PBE predicts that the (10-10) surface of BaNaP in P-62m, hexagonal (6.8 Å film) (remark: doubtful: it includes the strain energy of another functional's geometry) has a surface formation energy of 0.57 J/m^2.

r2SCAN predicts that the (1 0 0) surface of Ni2CoSi6 in I4/mmm, tetragonal (7.6 Å film) has an electronic DOS in a window of about ±0.2 eV centered on the Fermi energy of 0.250 states/eV per atom.

r²SCAN+rVV10+SOC predicts that an atomically thin sheet of WSeS in C2/m, monoclinic (1 layer) (remark: doubtful: it includes the strain energy of another functional's geometry) has an enthalpy of formation of -0.71 eV atom⁻¹.

r²SCAN+D4 predicts that the (1 1 0) surface of CsCl-type RbI (18.5 Å film) has a calculated E_gap of 3.99 eV. Experimentally, bulk RbI (rocksalt, Fm-3m) has a band gap of 6.1 eV.

PBEsol predicts that a neutral Pb vacancy (VPb) in orthorhombic PbBaO3 (30-atom cell) has a total spin moment per cell of 4 Bohr magnetons and a largest atomic spin magnetic moment of 0.466 Bohr magnetons.

r2SCAN gives the (110) surface of CuTe in Fm-3m (3.8 Å film) an electronic DOS in a window of about ±0.2 eV centered on the Fermi energy of 1.058 states/eV per atom.

HSE06@PBE predicts that a neutral O vacancy (VO) (6-fold site) in Al2YLaO6 in R32, rhombohedral (40-atom cell) has a calculated largest energy gap near the Fermi level of 3.293 eV and a calculated gap between the highest occupied and lowest unoccupied levels of 2.710 eV.

PET-OMAD-S (machine-learned potential) gives the (11-20) surface of Na2ClBr in R-3m (10.4 Å film) a surface formation energy of 0.32 J/m^2.

PBE predicts that the (11-20) surface of ordered Sc0.75In0.25N in R-3m, rhombohedral (4.8 Å film) has an electron work function of 3.59 eV.

PBEsol gives the (1 0 0) surface of Si3C in Pmn2_1, orthorhombic (8.4 Å film) an electron work function of 4.87 eV.

SevenNet-l3i5 (machine-learned potential) gives a Br dopant on a S site (BrS) in InTaS2 in P3m1, trigonal (1 in 18) a substitution energy of 0.78 eV.

PBEsol predicts that the (0 1 0) surface of Sn2ScSrSi2 in Amm2, orthorhombic (8.5 Å film) has an electron work function of 3.57 eV.

PBE+D3(BJ) predicts that an atomically thin sheet of Pt3Te2 in I4/mmm, tetragonal (3 layers) (remark: doubtful) has an electronic DOS in a window of about ±0.2 eV centered on the Fermi energy of 0.429 states/eV per atom.

PBE predicts that the (11-20) surface of MoHfN2 in P-6m2, hexagonal (5.9 Å film) has a surface formation energy of 2.12 J/m^2.

PET-OMat-S (machine-learned potential) gives Ge3C in P-6m2 a lowest optical phonon frequency at Γ (imaginary shown as negative) of 47.12 cm-1.

PBEsol predicts that ZnRu2Ge in P4/mmm, tetragonal has a lattice parameter along the a axis of 2.984 Å and a c of 5.996 Å.

PBEsol gives the (0 1 0) surface of ordered Hf0.5Zr0.5C in Pmmn, orthorhombic (4.6 Å film) an electronic DOS in a window of about ±0.2 eV centered on the Fermi energy of 0.130 states/eV per atom.

SevenNet-0 (machine-learned potential) predicts that Cd4LaNaP4 in P2/m, monoclinic has a bulk elastic modulus of 54 GPa.

PBE gives InVB2O6 in R-3, rhombohedral an enthalpy of formation of -2.18 eV atom⁻¹.

HSEsol gives In5AlAs6 in Cm a calculated largest energy gap near the Fermi level of 0.589 eV and a calculated gap between the highest occupied and lowest unoccupied levels of 0.589 eV.

optB88-vdW gives an atomically thin sheet of shcherbinaite (V2O5) (2 layers) an electron affinity of 7.03 eV. As measured, V2O5 (Pmmn) has an electron affinity of 6.46 eV.

PBE gives H2YGaO4 in Pm, monoclinic a bulk elastic modulus of 115 GPa.

MS2 gives In3P2As in Imm2, orthorhombic a harmonic mean of the directional hole effective masses of 0.093 m_e.

RPBE predicts that a (100)-cut slab of TaAs (about 9 Å thick, with P for the outermost As) has an electron work function of 4.30 eV.

mBJ gives neutral Si on the Ge site (SiGe) in ordered Ge0.2Si0.8 in Imma, orthorhombic (30-atom cell) a calculated largest energy gap near the Fermi level of 1.166 eV and a calculated gap between the highest occupied and lowest unoccupied levels of 1.166 eV. In experiments on Ge0.2Si0.8 (alloy, amorphous), the optical gap is 1.62 eV (film, hydrogenated (a-Si1-xGex:H), glow discharge).

HSE06@PBE predicts that the (11-20) surface of GeSi3 in R3m (7.8 Å film, hydrogen-capped) has a calculated lowest direct band-gap energy E_dir of 1.829 eV.

SevenNet-0 (machine-learned potential) predicts that neutral Si on the Be site (SiBe) in CdBeSi2P4 in I-4, tetragonal (32-atom cell, from the pure elements) has a formation enthalpy of 0.82 eV.

PBE predicts that the (1 1 0) surface of FeSb2 in Pnnm, orthorhombic (8.6 Å film) (remark: doubtful) has a surface formation energy of 1.02 J/m^2.

optB88-vdW gives an As dopant on a Se site (AsSe) (next to 3 Ta) in SnTaSe4 in P-3m1, trigonal (25% As) an electronic DOS in a window of about ±0.4 eV centered on the Fermi energy of 0.294 states/eV per atom.

PBE predicts that the (11-20) surface of Zn2MgO3 in P3m1, trigonal (6.5 Å film) has an ionization energy of 5.71 eV.

r²SCAN+D3(BJ) predicts that the (1 0 0) surface of umangite (Cu3Se2) (6.2 Å film) (remark: doubtful: it includes the strain energy of another functional's geometry) has a surface formation energy of 1.36 J/m^2.

PET-OMat-S+D3(BJ) (machine-learned potential) predicts that a neutral Te vacancy (VTe) (site 4 of 4) in BiSb3S2Te4 in Cm, monoclinic (30-atom cell, from the pure elements) has a formation enthalpy of 1.84 eV.